Simulation summary

Within r2SCAN+rVV10, tetragonal Al2ZnGeSe6 (space group P-4) is found to have a volume of 25 Å³ per atom. monoclinic MoTi3N5 (space group C2/m) was studied in DFT (r2SCAN), where its volume equals 10 Å³ per atom. orthorhombic zinc orthosilicate (space group Fddd) was studied in DFT (r2SCAN), where its volume equals 11 Å³ per atom. Experimentally, Zn2SiO4 (R-3) has a volume of 12.52 Å³/atom (diffraction). monoclinic Ba5CAs2 (space group P21) was studied in DFT (r2SCAN), where its volume equals 38 Å³ per atom. Within r2SCAN+rVV10, monoclinic VMn2Te5 (space group C2/c) is found to have a volume of 26 Å³ per atom. Within DFT (r2SCAN), Mg2Ge2O4(O2) (space group Pmma) is found to have a volume of 14 Å³ per atom. Experimentally, Mg2Ge2O4(O2) (C2/c) has a volume of 10.88 Å³/atom (293 K, diffraction). WTc2O7 (space group I-4m2) was studied in SCAN, where its volume equals 13 Å³ per atom. cubic Ag3B7O13Br (space group F-43c) was studied in DFT (r2SCAN), where its volume equals 10 Å³ per atom.